First-principles data

Q: What does r2SCAN give for LiSrHF2 [P4/mmm]?
A: The D<sub>calc</sub> is 4.00 g/cc, the E<sub>hull</sub> (compound itself excluded from the hull) is 43 meV/atom and the cohesion energy is 4.19 eV per atom.

Task: estimate the r²SCAN, for the best-conducting or the mean polarisation result for InTe<sub>2</sub> [P-3m1] (remark: above a zero of ε1 at 1.43 eV that is too damped to count).
Answer: lowest plasmon energy for the most conductive or the average polarisation 15.16 eV

Task: estimate the r²SCAN+rVV10 result for Sb3Te2S [P-3m1].
Answer: width of the photon-energy range with indefinite permittivity 0.00 eV, chroma in the L*a*b* color space 4, CIE 1976 lightness (L*) 83, a* (redness/greenness) 0.00, CIELAB b* -4 and flat-surface solar absorptance 42 %

Q: What does r2SCAN give for Pb<sub>2</sub>OF<sub>2</sub> [P4<sub>2</sub>/nmc]?
A: The D<sub>calc</sub> is 8.08 g/cc, the E<sub>hull</sub> (compound itself excluded from the hull) is -12 meV/atom and the cohesion energy is 4.09 eV per atom.
Experiment gives it a density of 8.16 g/cm³ (single crystal, measured density).

Task: estimate the PBE result for CsRhS<sub>2</sub> [R3m].
Answer: total magnetic moment per atom 0.00 μB per atom

Q: What does HSE06 give for ThOS [P4/nmm]?
A: The calculated smallest direct gap is 2.02 eV.
In experiments on it, the band gap is 2.22 eV (single crystal, single-crystal optical absorption).

Task: estimate the r2SCAN result for Li<sub>8</sub>B<sub>18</sub>O [C2/m].
Answer: calculated band gap 1.23 eV

Task: estimate the r2SCAN result for CaY2O3Te [P42/mnm].
Answer: ΔE<sub>f</sub> -3.23 eV per atom

Task: estimate the r2SCAN result for LiTi<sub>2</sub>SbO<sub>6</sub> [R3].
Answer: total magnetic moment per atom 0.00 μB per atom

Q: What does PBEsol give for YbZn<sub>2</sub> [Imma]?
A: The temperature coefficient of the phonon-limited resistivity at 300 K is 0.35 % per K.

Task: estimate the r2SCAN result for vanadium monohydride [I-4m2] (non-spin-polarized).
Answer: D<sub>calc</sub> 5.49 g/cc, cohesion energy 3.74 eV per atom and total DOS at the Fermi energy 0.278 per eV per atom
When VH (phase not stated) is measured, the density is 5.4 g/cm³.

Q: What does r²SCAN+rVV10 give for AgMo<sub>6</sub>Se<sub>8</sub> Chevrel phase?
A: The total magnetic moment per atom is 0.00 μB per atom.

Task: estimate the r2SCAN result for KCuSe [P6<sub>3</sub>/mmc].
Answer: D<sub>calc</sub> 4.18 g/cc, E<sub>hull</sub> (compound itself excluded from the hull) 13 meV/atom and cohesion energy 3.23 eV per atom

Task: estimate the r²SCAN+rVV10 result for H2O [I41/amd].
Answer: D<sub>calc</sub> 1.64 g/cc, E<sub>hull</sub> (compound itself excluded from the hull) -344 meV/atom and cohesion energy 3.57 eV per atom
In experiments on H2O (I41/amd), the density is 1.5 g/cm³ (ice VIII, 110 K). In experiments on H2O (hexagonal, P63/mmc), the cohesive energy is 3.3365 eV per atom (0 K).

Q: What does r²SCAN+rVV10 give for gallium monoiodide [Cmcm]?
A: The total magnetic moment per atom is 0.00 μB per atom.

Task: estimate the HSE06 result for magnesium fluoride [I4<sub>1</sub>/amd].
Answer: calculated band gap 9.45 eV
As measured, MgF2 (P42/mnm) has a band gap of 12.2 eV.

Q: What does r2SCAN give for NaHgPb [P-6m2]?
A: The total magnetic moment per atom is 0.00 μB per atom.

Task: estimate the HSE06 result for RbCaSb [P4/nmm].
Answer: calculated smallest direct gap 2.27 eV, D<sub>calc</sub> 3.32 g/cc and E<sub>hull</sub> (compound itself excluded from the hull) -94 meV/atom

Q: What does r²SCAN+rVV10 give for Na2ZrO3 [C2/m]?
A: The largest principal effective mass of holes is 6.01 m₀, the separation ΔE between the top valence band and the next lower band at the hole band edge is 0.11 eV, the closest approach in energy of the next band to the lowest conduction band in the vicinity of the CBM is 0.53 eV and the minimum energy spacing between the highest and second-highest valence bands near the band edge is 0.00 eV.

Task: estimate the r²SCAN's bands fitted to HSE06's (with spin-orbit coupling) result for BaAlSiH [P3m1].
Answer: SOC-included HSE06 gap of the input bands 1.18 eV

Task: estimate the PET-OMat, Reuss's bound at 300 K (on a structure that the potential relaxed and DFT didn't) result for LaRhGeSi [Cmcm].
Answer: K<sub>R</sub> (300 K, MLIP) 92 GPa

Task: estimate the r2SCAN result for Sm<sub>3</sub>NbO<sub>7</sub> [Amm2] (remark: without LO-TO splitting).
Answer: ω<sub>max</sub>(Γ) 862 1/cm

Task: estimate the PBEsol result for CaSn [Cmcm].
Answer: electron-phonon-coupling-weighted log-average phonon energy 11.3 meV, clean-limit London penetration depth 75 nm, ξ<sub>0</sub> (clean limit) 2204 nm and λ⟨ω²⟩ 78 meV²

Q: What does PBE0 give for In2AsP3O12 [P63]?
A: The ΔE<sub>f</sub> is -2.06 eV per atom.

Task: estimate the crystal optics for second-harmonic generation (r²SCAN's bands, shifted to HSE06's gap) result for NaSeCN [R3m] (wavelength: 1550).
Answer: Δn(1550 nm) 0.346 and shortest phase-matching SHG output wavelength 307 nm

Q: What does r2SCAN give for RbGaO2 [Cmce]?
A: The average volume per atom is 17.5 Å^3/atom.

Task: estimate the r²SCAN+rVV10 result for ordered Ba<sub>0.5</sub>Sr<sub>0.5</sub>As [P-62m].
Answer: average volume per atom 33.1 Å^3/atom

Task: estimate the HSE06 result for Na<sub>2</sub>CdO<sub>2</sub> [I4/mmm].
Answer: calculated smallest direct gap 2.87 eV

Task: estimate the PBEsol, harmonic result for PdPtP<sub>4</sub> [P2<sub>1</sub>/c].
Answer: lowest zone-centre optic phonon wavenumber calculated with PBEsol (negative when imaginary) 124 1/cm, ω<sub>max</sub>(Γ) (PBEsol, no NAC) 490 1/cm, PBEsol frequency of the softest cell-doubling mode (negative values denote imaginary modes) 84 1/cm, most negative imaginary-mode wavenumber calculated with the PBEsol functional (0 if none) 0 1/cm, ω<sub>max</sub> (PBEsol phonons) 507 1/cm and average phonon frequency (PBEsol) 293 1/cm

Task: estimate the HSE06 result for La4Ge3 [I-43d].
Answer: total magnetic moment per atom 0.00 μB per atom

Q: What does r2SCAN give for Rb2Na2Li2Te5 [Imm2]?
A: The total magnetic moment per atom is 0.00 μB per atom.

Task: estimate the r2SCAN result for ScZrGaN [P6<sub>3</sub>mc].
Answer: D<sub>calc</sub> 5.73 g/cc, E<sub>hull</sub> (compound itself excluded from the hull) 124 meV/atom, cohesion energy 5.66 eV per atom and total DOS at the Fermi energy 0.25 per eV per atom